{"formula": "ordered W₀.₅Mo₀.₅Se₂", "sg": "P6̄m2", "xc": "GW (G₀W₀@PBE)", "theoretical bandgap [eV]": 1.2, "experiment": "W0.5Mo0.5Se2 (monolayer, P63/mmc): optical gap = 1.65 eV (monolayer, 12 K, photoluminescence)"}
{"formula": "ordered Ge₀.₂₅Si₀.₇₅", "sg": "P3m1", "case": "-2% (101̄0) biaxial strain", "xc": "GFN1-xTB (tight binding)", "minimum optical phonon frequency ω_min at the Γ point (imaginary modes negative) [cm^-1]": 69.09}
{"formula": "MgCd₂", "sg": "C2/m", "case": "+2% (001) biaxial strain", "xc": "DFT (PBEsol)", "maximum first-shell bond length around cadmium [Å]": 3.182, "lattice strain perpendicular to the (001) planes [%]": -1.634}
{"formula": "LiPt6Cd", "sg": "P4/mmm", "xc": "PET-OMAD-S (machine-learned potential)", "minimum optical phonon frequency ω_min at the Γ point (imaginary modes negative) [cm^-1]": 76.24}
{"formula": "GaBSb2", "sg": "P-4m2", "xc": "r2SCAN meta-GGA", "enthalpy of formation [eV per atom]": 0.2}
{"formula": "ordered W₀.₅Mo₀.₅S₂", "sg": "P6̄m2", "xc": "DFT-LDA", "K0 [GPa]": 63}
{"formula": "CrNbS4", "sg": "P-6m2", "case": "+2.4% biaxial strain in the (0001) plane", "xc": "rVV10", "remark": "doubtful", "DOS near EF (about ±0.2 eV) [states/eV per atom]": 0.632, "strain energy per atom [meV/atom]": 14.25, "average in-plane stress (σxx + σyy)/2 (tensile > 0) [GPa]": 4.870}
{"formula": "Ir2PtNiGe4", "sg": "Pm", "xc": "DFT (PBE)", "DOS near EF (about ±0.2 eV) [states/eV per atom]": 0.196}
{"formula": "zinc-blende CuCl", "sg": "F-43m", "case": "+1% uniaxial strain along [001]", "xc": "GFN1-xTB (tight binding)", "average volume per atom [Å3/atom]": 21, "experiment": "unstrained CuCl (F-43m): volume = 19.90 Å³/atom (diffraction)"}
{"formula": "Rb4CrPtF12", "sg": "R-3m", "case": "on the lattice of K4CrPtF12", "xc": "DFT (PBEsol)", "magnetic moment per atom [Bohr magnetons per atom]": 0.1}
{"formula": "RbMnV₂O₇", "sg": "P2/c", "xc": "PBE+U", "magnetic moment per atom [Bohr magnetons per atom]": 0.4}
{"formula": "CdV2Se4", "sg": "Fd-3m", "xc": "SCAN", "magnetic moment per atom [Bohr magnetons per atom]": 0.6}
{"formula": "K₂Ag₂SeTe", "sg": "P4mm", "case": "uniaxially strained by +2.4% along [001]", "xc": "r2SCAN meta-GGA", "remark": "without LO-TO splitting", "highest phonon wavenumber at q = 0 (without LO–TO splitting) [cm^-1]": 141}
{"formula": "Sr₂LaNbO₆", "sg": "Amm2", "xc": "DFT-LDA", "remark": "doubtful", "hole effective mass (harmonic mean over directions) [mₑ]": 0.793}
{"formula": "WSeTe", "sg": "P6̄m2", "case": "biaxially strained by +3% in the (0001) plane, cell otherwise fixed", "xc": "PET-OMat-S+D3(BJ) (machine-learned potential)", "strain energy per atom [meV/atom]": 23.90, "average in-plane stress (σxx + σyy)/2 (tensile > 0) [GPa]": 5.364}
{"formula": "Mg3Ni3As4", "sg": "P-43m", "xc": "revTPSS", "theoretical bandgap [eV]": 0.0}